Simulation summary

Formula; Space group; Case; Method; Remark; Computed band-gap energy [eV]; measured
α-NbO2; No. 88; -; revTPSS; -; 0.49; band gap 0.88 eV
Ga7AlTe2Se6; P3m1; at 6 GPa; r2SCAN0; -; 1.80; -
CH8N4O4Te; No. 2; (100) plane strained biaxially by -2%; r2SCAN+rVV10; -; 3.34; -
Cr2V5Zr; No. 139; -; r2SCAN+rVV10; -; 0.00; -
RuTiBa2O6; No. 123; -; DFT-HSE06; -; 0.00; -
rock-salt PbTe; Fm-3m; +3.6% shear strain between [110] and [001]; HISS; -; 0.98; unstrained PbTe (cubic, Fm-3m): band gap 0.29 eV (300 K)
Al3Ni; No. 194; using the IrAl3 cell parameters; HSE03; -; 0.00; unstrained Al3Ni (Pnma): band gap 0 eV (metallic, no gap)
Fe5CoRh2; I4/mmm; -1.5% biaxial strain in the (001) plane; PBEsol+DMFT; -; 0.00; -
In3Ni8Ag; No. 160; -; r2SCAN-L; -; 0.00; -
PbGe4S3Te2; No. 107; -; EV93; doubtful: the gap is so narrow that the bands may be crossed or inverted; 0.13; -
Si8Ge3C3Sn2; No. 6; -; DFT-HSE06; -; 0.00; -
Al2ZnSiN4; No. 6; -; DFT-PBEsol; -; 2.41; -
AlSbSiS; No. 156; -; DFT (LDA); -; 0.61; -
Cs2CuIrBr6; Fm-3m; on the lattice of Cs2CuIrCl6; DFT-PBEsol; -; 0.00; -
Cs6O2ClBr; Cmmm; -; CAM-B3LYP; -; 4.67; -
Co2Ta; No. 63; using the TaRh2 cell parameters; DFT-PBEsol; -; 0.00; -
Pb2Ru2LaSr; No. 99; using the SrLaRu2Ge2 cell parameters; DFT-PBEsol; -; 0.00; -
Al4Ir3Co2; No. 47; using the Co2Cu3Al4 cell parameters; PBEsol+DMFT; -; 0.00; -
AlMnGe; No. 59; up-up-down-down antiferromagnetic order; SOGGA; -; 0.00; AlMnGe (P4/nmm): band gap 0 eV (metallic, no gap)
beta-GaAgO2; -; +3.6% shear deformation between [001] and [010]; DFT-HSE06; -; 1.84; unstrained GaAgO2 (Pna21): band gap 2.2 eV (powder)
GaCrF6; No. 148; -; GW (G0W0@HSE06); -; 8.02; -
AgNi2Mo; No. 123; -; DFT-PBEsol; -; 0.00; -
Al2CuInO5; P3m1; -; DFT-HSE06; -; 0.00; -
AlIn5P4As2; No. 156; (11-20) plane strained biaxially by +2%; DFT-HSE06; -; 0.70; -